Calculated properties

With PBE, we obtain for the (110) surface of rock-salt BaO [Fm-3m] (5.9 Å film) (remark: doubtful: it includes the strain energy of another functional's geometry) a γ_surf of 0.94 J/m².
Calculations on Bi_{Ge} (site 3 of 3) in SnSi6Ge7 [R3] (substituted fraction x = 1/21) with PBEsol yield a calculated gap between the highest occupied and lowest unoccupied levels of 0.000 eV.
Calculations on α-tungstic oxide [P4/nmm] with CHGNet 0.3.0 (machine-learned potential) yield a single-crystal elastic constant C44 of 46.56 GPa, a ν_VRH of 0.290, an isotropic aggregate VP of 6.386 km s⁻¹, a polycrystalline shear wave velocity of 3.474 km s⁻¹ and a θD^el of 473.5 K. Measurements on WO3 (phase not stated) find a Debye temperature of 380 K (1 to 55 K, calorimetric, heat capacity).
With PBE, we obtain for Hf2CN [Pmmn] a cell volume per atom of 12.1 A^3/atom.
With rVV10, we obtain for marcasite-type copper diselenide (remark: doubtful: it includes the strain energy of another functional's geometry) an enthalpy of formation of -0.05 eV/atom. In experiments on CuSe2 (Pnnm), the formation enthalpy is -43.1 kJ/mol, or -0.149 eV per atom (at 298 K, by calorimetry).
Calculations on the (11-20) surface of In3PSb2 [P3m1] (9.1 Å film) with PBE yield an electron affinity χ of 3.97 eV.
With SevenNet-0+D3(BJ) (machine-learned potential), we obtain for As_{Se} (site 4 of 4) in Mo4S3Se4Te [Pm] (substituted fraction x = 1/8) a substitutional energy of 0.88 eV.
With r2SCAN, we obtain for the Mn2FeNi (110) surface [P4/mmm] (film thickness 4.0 Å) a DOS within ~0.2 eV of EF of 0.619 states/eV per atom, a spin polarisation in the vicinity of the Fermi level of -45.05 % and a maximum local spin moment of 3.875 μB.
With rVV10, we obtain for WMoTe4 [P21/m] a cell length a of 6.389 angstrom, a cell parameter along the b axis of 3.558 angstrom and a c-axis length of 14.25 angstrom.
With r2SCAN, we obtain for Te substituting for Sb (next to 2 Al and 2 Ga) in Ga3AlSb4 [Pmm2] (1 in 16) (remark: doubtful) a substitutional energy of 0.50 eV.
Calculations on neutral V_{Hf} (site 2 of 2) in Hf2Zr3TiN6 [P3m1] (supercell of 48 atoms) with PBEsol yield a mean outward relaxation of the nearest neighbours around the defect of 0.102 angstrom and a maximum change in position of a host atom of 0.103 angstrom.
Calculations on the B2 nickel monoaluminide (110) surface (film thickness 10.2 Å) with PBE yield an average nearest-neighbor distance of 2.468 angstrom, a slab thickness d between the centres of the outermost atoms of 8.337 angstrom and a minimum interatomic distance of 2.422 angstrom.